{"formula": "AuPb4 intermetallic", "sg": "Ccce", "case": "+3.6% shear deformation between [100] and [001]", "xc": "EAM (force field)", "ΔE vs. the undeformed cell [meV per atom]": 1.113, "shear stress [GPa]": 0.337}
{"formula": "NiCu3", "sg": "Pm-3m", "case": "on the lattice of PtCu3", "xc": "PBEsol", "remark": "doubtful", "electronic density of states near the Fermi level (within about 0.2 eV) [states/eV per atom]": 0.610}
{"formula": "CoAgZn2 intermetallic", "sg": "P4/mmm", "case": "-0.5% equibiaxial strain in (001)", "xc": "WC", "remark": "doubtful", "electronic density of states near the Fermi level (within about 0.2 eV) [states/eV per atom]": 0.543}
{"formula": "WAs2", "sg": "I4/mmm", "xc": "MACE-MPA-0 (machine-learned potential)", "compression modulus [GPa]": 141}
{"formula": "TiMoRu2 intermetallic", "sg": "P4/mmm", "case": "uniaxially strained by +2% along [001]", "xc": "PBE", "cell parameter a [Å]": 2.969, "lattice parameter c [Å]": 6.717, "ρ_calc [g/cm3]": 9.705, "mean NN distance [Å]": 2.655, "shortest Mo–X distance (X in the first shell) [Å]": 2.759, "largest Mo–ligand distance in the first coordination shell [Å]": 3.359}
{"formula": "niobium titanium oxide (NbTi3O8)", "sg": "Cmmm", "xc": "r2SCAN", "remark": "doubtful: it includes the strain energy of another functional's geometry", "ΔHf [eV atom⁻¹]": -3.2}
{"formula": "SrHfNi2Ga2 intermetallic", "sg": "Imm2", "case": "P = 0.5 GPa", "xc": "r2SCAN", "electronic density of states near the Fermi level (within about 0.2 eV) [states/eV per atom]": 0.635}
{"formula": "barium tantalum oxide (BaTaO3)", "sg": "Pm-3m", "xc": "PBE", "mean atomic volume [Å³/atom]": 14}
{"formula": "MgCd2ZnS4", "sg": "P3m1", "case": "+0.5% biaxial strain in the (0001) plane", "xc": "HSE06@PBE", "theoretical minimum direct band gap [eV]": 2.634}
{"formula": "barium lead zirconium oxide (BaPb2Zr3O9)", "sg": "Amm2", "case": "uniaxially strained by +2% along [100]", "xc": "PBEsol", "cell parameter a [Å]": 12.69, "cell length b [Å]": 5.853, "lattice parameter c [Å]": 5.941, "ρ_calc [g/cm3]": 7.294, "mean NN distance [Å]": 2.148, "shortest Pb–X distance (X in the first shell) [Å]": 2.354}
{"formula": "tungsten molybdenum sulfide (WMoS4)", "case": "2D sheet, biaxial in-plane strain ε = -1%", "xc": "PBE", "mean NN distance [Å]": 2.408, "thickness between the outermost atoms [Å]": 3.157, "shortest Mo–X distance (X in the first shell) [Å]": 2.408, "largest Mo–ligand distance in the first coordination shell [Å]": 2.414}
{"formula": "PbSrSn2O6", "sg": "I-42m", "xc": "PBE", "me* [m_0]": 0.43}
{"formula": "RbTe2Se6", "sg": "R-3m", "case": "at 2 GPa", "xc": "r2SCAN+D3(BJ)", "electronic density of states near the Fermi level (within about 0.4 eV) [states/eV per atom]": 0.441}
{"formula": "cerium hafnium oxide (Ce2HfO6)", "sg": "P-3m1", "xc": "TPSS", "theoretical band gap [eV]": 1.8}
{"formula": "bismuth sulfide (Bi2S3)", "sg": "R-3m", "measured": "Bi2S3 (Pnma): volume 25.11 Å³/atom (diffraction)", "xc": "MACE-MPA-0+D3(BJ) (machine-learned potential)", "mean atomic volume [Å³/atom]": 26}
{"formula": "titanium niobium nitride (Ti4NbN5)", "sg": "R-3m", "xc": "PBEsol", "electronic density of states near the Fermi level (within about 0.2 eV) [states/eV per atom]": 0.431}